DFT results

According to DFT-PBE, CuCoOSe (R3m) (remark: doubtful) has a reciprocal of the direction-averaged inverse hole effective mass of 3.731 mₑ. At the WC level, antiferrodistortive O3SrTi shows a theoretical Eg (direct) of 1.833 eV. Experiment gives it a band gap of 3.26 eV (perovskite, single crystal, 3 K, optical absorption). According to vdW-DF-C09, a nanosheet of SSe3SnZr (εxx = +3.6%, other strain components zero, x ∥ shortest lattice vector) (remark: doubtful) has a work function Φ of 6.1 eV. At the PW91 level, SiTi (Cmmm, orthorhombic) shows a density of states within about 0.2 eV of the Fermi energy of 0.595 states/eV per atom.